Simulation summary

r2SCAN gives Au7Al [I4/mmm, no. 139] a theoretical band gap of 0.00 eV.
MACE-MPA-0 (machine-learned potential) predicts that Cu3AsSeS3 [Aem2] has a volume of 19.4 A^3/atom.
PBEsol gives Hf3Co2Ga3 [P-62m, no. 189] (lattice parameters set to Ti3Co2Ga3 values) a density of states N(E) averaged over approximately EF ± 0.2 eV of 0.437 states/eV per atom.
LDA gives TiSiGe [Fdd2, no. 43] (+3% uniaxial deformation along [100]) a density of states N(E) averaged over approximately EF ± 0.2 eV of 0.336 states/eV per atom and a tension-positive uniaxial stress of 7.125 GPa.
LDA predicts that Na2InBiCl6 [R3] has a formation energy per atom of -1.63 eV atom⁻¹.
optB88-vdW predicts that LaZnGe [P63/mmc, no. 194] has a formation energy per atom of -0.72 eV atom⁻¹.
SG4 predicts that C4H9N5 [C2/c] (-0.5% biaxial strain in the (001) plane) has a conduction-band effective mass of 4.62 m₀.
HSE06 gives ScB2 [C2/m] (on the lattice of ScC2) a theoretical band gap of 0.00 eV. In experiments on unstrained ScB2 (phase not stated), the band gap is 0 eV (metallic, no gap).
LDA gives Ti4CoAl3 [Cm, no. 8] (+1% biaxial strain parallel to (001)) a density of states N(E) averaged over approximately EF ± 0.2 eV of 0.971 states/eV per atom.
r2SCAN+SOC gives ZrCrSi4C6 [Pmm2, no. 25] a magnetic moment of 0.16 Bohr magnetons per atom.
r2SCAN gives ordered HgGe0.5Si0.5As2 [Fmm2, no. 42] a density of states N(E) averaged over approximately EF ± 0.4 eV of 0.202 states/eV per atom.
HSE06 predicts that RbNaCuP [P21/m] has a theoretical band gap of 1.57 eV.
PBEsol gives BaSb3 [P21/c, no. 14] (remark: without LO-TO splitting) a highest-frequency Γ mode without LO–TO splitting of 168 1/cm.
PBEsol predicts that Cu2NiSnO4 [P2/m, no. 10] (parallel spins) has a largest local magnetic moment (spin contribution) of 1.498 μB.
r2SCAN predicts that K2CdSiTe4 [I-42m, no. 121] (remark: doubtful) has a hole effective mass (harmonic mean over directions) of 0.710 m₀.
HSE06 predicts that columbite-type SnO2 has a theoretical minimum direct energy gap of 3.084 eV and a 50th-percentile optical transition energy of 10.87 eV. In experiments on SnO2 (Pbcn), the band gap is 3.74 eV (film, optical transmission).